Formula & Space group & Case & Method & Remark & Volume [Å3/atom] & experimental value \\
\hline
BaTiN2 & I-42d & at 5 GPa & PBEsol & - & 16 & - \\
BaAsF & Cmcm & (001) biaxial strain, ε = -2% & r²SCAN+SOC & - & 23 & - \\
Mg$_{2}$Sb$_{2}$O$_{7}$ & C2/m & - & SCAN+rVV10 & - & 13 & - \\
TaCuAg & P4/nmm & - & r²SCAN-L & - & 16 & - \\
BaNi$_{2}$P$_{2}$ & I4/mmm & 4.5 GPa & CHGNet 0.3.0 (machine-learned potential) & - & 17 & - \\
TiWInC & P6$_{3}$mc & - & PBEsol & - & 14 & - \\
TlGeGaF6 & P3 & - & PET-MAD-S 1.6 (machine-learned potential) & - & 17 & - \\
InGa$_{2}$Al$_{3}$Sb$_{6}$ & P3m1 & 1 GPa & HSEsol & - & 29 & - \\
VW$_{7}$ & P4/mmm & - & PBEsol & - & 15 & - \\
V$_{2}$InN & P6$_{3}$/mmc & - & PBEsol & - & 13 & - \\
Sc$_{6}$Sn$_{2}$SiTe$_{3}$ & C2/m & 0.5 GPa & PET-OMAD-S (machine-learned potential) & - & 24 & - \\
Ga$_{2}$AlBSb$_{4}$ & I-42m & - & r2SCAN & - & 26 & - \\
Cs3BS2O & Pm & - & PBEsol & - & 45 & - \\
tetragonal PbTiO$_{3}$ & P4mm & - & PET-OMAD-S+D3(BJ) (machine-learned potential) & doubtful: it relaxed to a cell whose proportions differ from the given one's by over 8% & 12 & volume = 12.66 Å³/atom (90 K, diffraction) \\
CaAgAsO$_{4}$ & I-4 & - & MACE-MPA-0 (machine-learned potential) & - & 19 & - \\
WAl & Pm-3m & - & PET-OMAD-S (machine-learned potential) & - & 15 & - \\
Pb2Si3Ge5 & R3m & - & r2SCAN & - & 25 & - \\
AgCuMgSnTe4 & I-4 & -1% uniaxial strain along [001] & HSE06 & - & 32 & - \\
TaW$_{4}$Nb & P-3m1 & - & PBEsol & - & 16 & - \\
NbW$_{7}$ & P4/mmm & - & GFN1-xTB (tight binding) & - & 17 & - \\
V2W & I4/mmm & - & LDA & - & 13 & - \\
Zn$_{3}$C & R-3m & - & BEEF-vdW & - & 15 & - \\
Sr$_{3}$Ag$_{2}$Sn$_{2}$P$_{4}$ & P-3m1 & - & PBEsol & - & 24 & - \\
Ga$_{6}$AlAsSb$_{6}$ & Imm2 & -0.5% [100] uniaxial strain & SG4 & - & 27 & - \\
c-BN & - & - & AM05 & - & 6 & volume = 5.91 Å³/atom (diffraction) \\
LaFClI & R3m & - & rVV10 & - & 28 & - \\
VPbO$_{2}$ & R-3m & +1% [1-100] uniaxial strain & r2SCAN & - & 14 & - \\
SrAl4O7 & C2/c & -1% biaxial strain in the (001) plane & SCAN+rVV10 & - & 13 & unstrained SrAl4O7 (C2/c): volume = 13.03 Å³/atom (diffraction) \\
SrCaRh$_{2}$Zn & Imm2 & - & r2SCAN & - & 21 & - \\
Sc$_{3}$Ga & Pm-3m & - & TPSS & - & 21 & - \\
Na$_{4}$H$_{3}$F & I4/mmm & - & r²SCAN+SOC & - & 13 & - \\
Zr$_{4}$RuPd & P4/mmm & - & HSE06 & - & 19 & - \\